When Zr3Zn (space group Pmmm) is calculated with optB86b-vdW, the volume per atom is 20.2 Å³/atom.
We ran BEEF-vdW on MgCd5S6 (space group Cm, no. 8) and found that its volume per atom is 26.0 Å³/atom.
When α-cadmium diphosphide ((001) plane strained biaxially by +2.4%) is calculated with PET-OMat-S (machine-learned potential), the volume per atom is 24.6 Å³/atom. Experimentally, unstrained CdP2 (Pna21) has a volume of 23.07 Å³/atom (diffraction).
When ordered CdS0.75Se0.125Te0.125 (space group R3m, no. 160) (-1% [0001] uniaxial strain) is calculated with PET-OMAD-S (machine-learned potential), the volume per atom is 26.1 Å³/atom.
We ran PBEsol on BeHf (space group Cmcm, no. 63) and found that its volume per atom is 15.1 Å³/atom.
We ran HISS on CoGa2Se4 (space group I-42m, no. 121) ((001) plane strained biaxially by -1.5%) and found that its volume per atom is 23.5 Å³/atom.
We ran HISS+SOC on Cd3Hg2S4Te (space group Imm2) and found that its volume per atom is 26.8 Å³/atom.
We ran LDA on copper indium selenide (space group P3m1, no. 156) and found that its volume per atom is 23.2 Å³/atom. In the lab, CuInSe2 (I-42d) shows a volume of 24.24 Å³/atom (diffraction).
When CuAgAl2C2O2Cl8 (space group P1, no. 1) is calculated with HSE06+D3(BJ), the volume per atom is 23.6 Å³/atom.
When Ba2Nb2O7 (space group C2/m, no. 12) (P = 12 GPa) is calculated with SevenNet-l3i5 (machine-learned potential), the volume per atom is 14.6 Å³/atom.
We ran PBEsol on high-temperature hexagonal barium aluminum oxide (-0.75% [1-100] uniaxial strain) and found that its volume per atom is 14.7 Å³/atom. As measured, unstrained BaAl2O4 (P6322) has a volume of 14.88 Å³/atom (diffraction).
When platinum monoboride (space group C2/m, no. 12) is calculated with r²SCAN, the volume per atom is 11.6 Å³/atom. When PtB (P63/mmc) is measured, the volume is 9.91 Å³/atom (diffraction).
When Hf2SiN (space group P63/mmc) is calculated with HSE12s+SOC, the volume per atom is 14.7 Å³/atom.
We ran WC on CsInW2O8 (space group P-3m1, no. 164) ((10-10) plane strained biaxially by -3%) and found that its volume per atom is 19.6 Å³/atom.
We ran LAK on K2SeCl4 (space group I4/mmm, no. 139) and found that its volume per atom is 29.0 Å³/atom.
When rock-salt aluminium arsenide is calculated with PBEsol, the volume per atom is 18.1 Å³/atom. In experiments on AlAs (F-43m), the volume is 22.67 Å³/atom (diffraction).
When Mg2SiS4 (space group Fd-3m) is calculated with PBEsol, the volume per atom is 18.6 Å³/atom.
We ran PET-OMat-S (machine-learned potential) on Fe2CoPtNi2 (space group P4mm, no. 99) and found that its volume per atom is 12.1 Å³/atom.
When Ga2PN (space group P4/mmm, no. 123) ((001) plane strained biaxially by -1.2%) is calculated with r²SCAN, the volume per atom is 13.1 Å³/atom.
When anatase titanium(IV) oxide (+0.8% [001] uniaxial strain) is calculated with PET-OMAD-S (machine-learned potential), the volume per atom is 11.3 Å³/atom. In experiments on unstrained TiO2 (I41/amd), the volume is 11.17 Å³/atom (diffraction).
We ran MACE-MPA-0 (machine-learned potential) on Y3CuS6 (space group P-1) and found that its volume per atom is 22.5 Å³/atom.
We ran rev-vdW-DF2 on GeBiSe3 (space group R-3, no. 148) and found that its volume per atom is 28.4 Å³/atom.
We ran PBEsol on TaNi2Al3 (space group P4/mmm, no. 123) and found that its volume per atom is 13.2 Å³/atom.
When SrMgSbH (space group P3m1, no. 156) is calculated with PBEsol, the volume per atom is 22.2 Å³/atom.